Calculated properties

According to PBEsol, inverse Heusler Mn2CoGe (F-43m) (-2.25% biaxial strain in the (001) plane, other dimensions held) has a mean distance to the nearest neighbour of 2.409 Å, a shortest distance from Co to its first shell of neighbours of 2.409 Å and a longest distance from Co to its first shell of neighbours of 2.409 Å.

According to r²SCAN+rVV10, triclinic CH3N3O2S (P-1) has a volume of 10.9 Å³/atom. When it is measured, the volume is 11.45 Å³/atom (120 K, diffraction).

At the r2SCAN level, monoclinic yttrium hafnium zirconium oxide (Y4Hf3Zr3O18) (Cm) (5 GPa) (remark: doubtful) shows a mean electron effective mass of 0.95 m_e.

According to HSE06, tetragonal cesium beryllium arsenide (CsBe4As3) (P4/mmm) has a calculated band gap of 1.15 eV.

According to PET-OMat-S (machine-learned potential), a two-dimensional crystal of osmium rhenium oxide (OsReO6) (strained +3.2% along both in-plane axes) has an energy relative to the unstrained cell of 32.24 meV/atom and a mean in-plane stress, positive in tension of 8.485 N/m.

According to HSE12s, monoclinic lutetium bismuth oxide (Lu2Bi4O9) (C2) (keeping the La2Bi4O9 lattice) has a calculated smallest direct gap of 2.650 eV.

At the HSE06 level, MgCdCo2O4 (Cmmm) shows a net magnetic moment of 0.75 μB/atom.

At the r2SCAN level, orthorhombic intermetallic VFe2Pd6 (Fmmm) (remark: doubtful) shows a formation energy of -0.24 eV/atom.

According to LDA, tetragonal intermetallic Hf5Bi4 (I4/m) (-0.8% equibiaxial strain in (001)) has a density of states within about 0.2 eV of the Fermi level of 1.076 states/eV per atom.

According to PET-OMAD-S (machine-learned potential), Al3PAs2 (P-3m1) has a shear modulus (Hill average) of 40.06 GPa, a Young's modulus (Hill average) of 105.3 GPa, an elastic constant C11 of 142.0 GPa, an elastic constant C12 of 61.67 GPa, an elastic constant C13 of 76.71 GPa and an elastic constant C33 of 136.2 GPa.

According to PBEsol+D3, cubic Ar (Fm-3m) (2 GPa) has a calculated smallest direct gap of 8.943 eV. In experiments on Ar (solid, Fm-3m) at ambient pressure, the band gap is 14.16 eV.

According to MACE-MPA-0 (machine-learned potential), tetragonal intermetallic NbTa7 (P4/mmm) has a formation energy of 0.00 eV/atom.

According to r2SCAN, hexagonal strontium palladium arsenide (SrPdAs) (P-6m2) has a mean Fermi velocity of 6.093 10⁵ m/s, a shear modulus (Hill average) of 32.99 GPa, a Young's modulus (Hill average) of 85.75 GPa, an elastic constant C11 of 146.1 GPa, an elastic constant C12 of 77.27 GPa and an elastic constant C13 of 36.06 GPa.

At the optPBE-vdW level, trigonal O2 Pu2 S1 (P-3m1) (+1.6% strain applied along the [0001] axis) shows a lowest optical phonon at the zone centre (negative if imaginary) of 76.10 cm⁻¹.

At the r2SCAN level, orthorhombic titanium cobalt silicide (TiCoSi) (Pnma) (biaxially strained by -2.4% in the (001) plane, cell otherwise fixed) shows a mean distance to the nearest neighbour of 2.339 Å, a shortest distance from Co to its first shell of neighbours of 2.233 Å and a longest distance from Co to its first shell of neighbours of 2.305 Å.

At the PBEsol level, Hg2Zn2S3Te (R3m) shows a volume of 24.2 Å³/atom.

At the r2SCAN level, low-temperature monoclinic BaBiO3 (P21/c) (+3% equibiaxial strain in (001)) shows a calculated smallest direct gap of 1.035 eV.

At the SOGGA11 level, tetragonal intermetallic GdMnRuPb2 (I-4m2) shows a net magnetic moment of 0.77 μB/atom.

According to r2SCAN, rhombohedral cesium sodium arsenide (CsNa2As) (R3m) has an energy relative to the Pmmn structure of 27.22 meV/atom.

According to PBEsol, orthorhombic intermetallic Cr2Ru3Rh3Zn4 (Pmmm) (remark: doubtful) has a net magnetic moment of 0.22 μB/atom.

According to PBEsol, monoclinic intermetallic Sr2MgAl3 (Cm) has a formation energy of -0.20 eV/atom.

At the r2SCAN level, trigonal lanthanum indium tungsten oxide (LaInWO6) (P312) (remark: doubtful) shows a hole mass (harmonic mean over directions) of 2.027 m_e.

At the PBEsol level, orthorhombic intermetallic HfCuSn (Pnma) shows a reflectance at 589 nm of 47.74 %, a refractive index at 589 nm of 3.515, an extinction coefficient at 589 nm of 2.553, a refractive index at 193 nm of 1.442 and an extinction coefficient at 193 nm of 2.674.

According to PBEsol, orthorhombic yttrium platinum arsenide (Y3Pt4As4) (Immm) (remark: without LO-TO splitting) has a highest zone-center phonon frequency of 284 cm-1.